Ba2CuF6 (Cmce): calculated and measured properties

Volume
- calculated, r2SCAN meta-GGA: 15.15 Å³/atom
- calculated, r²SCAN+U: 15.13 Å³/atom
- calculated, PBE0: 15.47 Å³/atom
- calculated, DFT (PBE): 16 Å³/atom
- calculated, DFT (PBEsol): 14.88 Å³/atom
- calculated, HSE06 hybrid DFT: 15.47 Å³/atom
- calculated, r²SCAN+U+rVV10: 14.81 Å³/atom
- calculated, PET-OMat-S (machine-learned potential): 16.15 Å³/atom
- calculated, r²SCAN+rVV10: 14.68 Å³/atom
- expt.: 15.09 Å³/atom (diffraction)